- TiTa<sub>2</sub>Se<sub>4</sub> (space group C2/m): r2SCAN+rVV10 volume 19.7 Å³ per atom
- LiSbS2 (space group R-3): r2SCAN+rVV10 volume 21.5 Å³ per atom
- YNi<sub>5</sub> (space group P6/mmm): r2SCAN meta-GGA volume 13.2 Å³ per atom [expt.: volume = 13.58 Å³/atom (diffraction)]
- NaCaMnO<sub>4</sub> (space group Pnma): r2SCAN+U volume 14.0 Å³ per atom